Calculations on copper(II) sulfide in P4/nmm, #129 with PBE yield a V/N of 19 A^3/atom. Experiment gives CuS (P63/mmc) a volume of 16.82 Å³/atom (55 K, diffraction).
With r2SCAN, we obtain for CoGeNi in P6_3/mmc, #194 a V/N of 12 A^3/atom.
With r2SCAN, we obtain for cubic Laves phase HfW2 a V/N of 18 A^3/atom. Experiment gives it a volume of 18.28 Å³/atom (diffraction).
With r2SCAN, we obtain for BaFeH7K in P-4, #81 (spin-unpolarized) a V/N of 13 A^3/atom.
With r2SCAN+U, we obtain for Co2F9K2 in P3m1, #156 a V/N of 14 A^3/atom.
Calculations on sodium yttrium bromide in C2/m, #12 with PBE yield a V/N of 33 A^3/atom.
Calculations on LiNbO6Y2 in P2_1/c, #14 with r2SCAN yield a V/N of 12 A^3/atom.
With PBE0, we obtain for SrZrF6 in Fm-3m a V/N of 22 A^3/atom.
With HSE06, we obtain for BiO6Ra2Ta in R-3, #148 a V/N of 16 A^3/atom.
Calculations on CdNa2Se2 in C2/c, #15 with HSE06 yield a V/N of 28 A^3/atom.
With PBE, we obtain for cubic perovskite barium bismuthate a V/N of 17 A^3/atom. Experimentally, BaBiO3 (C2/m) has a volume of 16.51 Å³/atom (diffraction).
Calculations on FeAmO3 in Pnma with r2SCAN+U yield a V/N of 12 A^3/atom.
Calculations on Ba2O6TiU in Fm-3m, #225 with r2SCAN yield a V/N of 15 A^3/atom.
With r2SCAN, we obtain for H3LiNi2 in C2/c, #15 a V/N of 6 A^3/atom.
With r2SCAN, we obtain for BCCr3 in Cmcm, #63 a V/N of 9 A^3/atom.
Calculations on EuNb2O6Rb in Fm-3m, #225 with r2SCAN yield a V/N of 13 A^3/atom.
With r2SCAN, we obtain for Sr3ScAlP4 in C2 a V/N of 26 A^3/atom.
Calculations on LuPb in Pm-3m with r2SCAN yield a V/N of 27 A^3/atom.
With r2SCAN, we obtain for NaO7Re2 in I4/mmm, #139 a V/N of 12 A^3/atom.
With r2SCAN+D4, we obtain for (C4H4N2)(Br2) in C2/m, #12 a V/N of 14 A^3/atom.
Calculations on LaPa2Zn9 in R-3m, #166 with r2SCAN yield a V/N of 18 A^3/atom.
Calculations on Ba2Cu2MnO2Se2 in I4/mmm, #139 with r2SCAN yield a V/N of 19 A^3/atom.
Calculations on Cr2Sc in I4_122, #98 with r2SCAN yield a V/N of 18 A^3/atom.
With r2SCAN+rVV10, we obtain for Br3Pb in Pm-3m, #221 a V/N of 44 A^3/atom.
Calculations on CVW in P3m1, #156 with r2SCAN yield a V/N of 12 A^3/atom.
With r2SCAN+rVV10, we obtain for As4ClKO6 in P6/mmm, #191 a V/N of 17 A^3/atom. Experiment gives As4ClKO6 (P6/mmm) a volume of 17.68 Å³/atom (diffraction).
With r2SCAN, we obtain for CsFeSe2 in Ima2 a V/N of 32 A^3/atom.
With HSE06+D3, we obtain for Cu2SiTe4Zn in I-42m, #121 a V/N of 26 A^3/atom.
Calculations on potassium orthovanadate in I-42m, #121 with r2SCAN yield a V/N of 19 A^3/atom. Experiment gives it a volume of 17.82 Å³/atom (diffraction).
Calculations on OsAl2 in P6422 with PBE yield a V/N of 14 A^3/atom.
Calculations on Fe2O(SO4)2(OH)·H2O in P1, #1 with r2SCAN+U yield a V/N of 12 A^3/atom.
Calculations on C2LiNi6Sc in Fm-3m, #225 with PBE yield a V/N of 11 A^3/atom.